AuCu3-type YIn3 [Pm-3m] | r2SCAN | volume 24.6 Å³/atom; vs experiment: volume 24.33 Å³/atom (diffraction)
GeSi3C4 [Cm], strained +4.5% in shear between [001] and [010] | PBEsol | mean NN distance 1.889 angstrom | shortest Si nearest-neighbour distance 1.873 angstrom | maximum first-shell Si–neighbour separation r_max 1.928 angstrom
Sn3Si4C5Ge2 [Cm] | PET-OMat-S (machine-learned potential) | volume 15.7 Å³/atom
K2Sb2Al2O7 [P-3m1], strained +2.4% in shear between [1-100] and [0001] | PBEsol | orientationally averaged electronic relative permittivity ε_r,∞ 3.208 | mean long-wavelength refractive index 1.791
wurtzite CdS [P63mc] | PBE | a 4.189 angstrom | c 6.817 angstrom | theoretical density 4.632 g/cc | mean NN distance 2.561 angstrom; vs experiment: a = 4.136, c = 6.713 Å (hexagonal), density 4.82 g/cm³ (300 K)
SrMnPb2 [I4/mmm] | PBEsol (remark: not the ground state) | magnetic moment 0.93 μ_B/atom
HfSnS4 [P21/m] | LDA (VWN) (remark: doubtful: the gap is so narrow that the bands may be crossed or inverted) | theoretical band gap 0.12 eV
gallium monosulfide (GaS) [R3m], +3.6% [0001] uniaxial strain, lateral dimensions fixed | PBE | m_e* 0.47 mₑ
Cs2CuAlI6 [Fm-3m] | WC (remark: doubtful) | DOS within ~0.2 eV of E_F 0.122 states/eV per atom
PtCoAl2 [P4/mmm] | PBEsol | bulk modulus B 194 GPa
TiNbCN [R3m] | PET-OMat-S (machine-learned potential) | volume 10.6 Å³/atom
bismuth scandium oxide (BiScO3) [Pm-3m] | PBEsol | theoretical density 7.705 g/cc | mean NN distance 2.178 angstrom | a 4.022 angstrom | avg. NN distance at the Sc site (6 neighbors) 2.011 angstrom
W3MoSe6Te2 [Pmm2], [001] axis strained uniaxially by +2% | LDA | theoretical band gap 0.68 eV
Er2TbFe [Pnma] | PBE | volume 24.9 Å³/atom
ZrGeSi2O8 [C2/m], P = 2 GPa | PBEsol | m_e* 0.85 mₑ
In2PSb [R3m], +1.2% uniaxial strain along [1-100] | PBE | volume 31.5 Å³/atom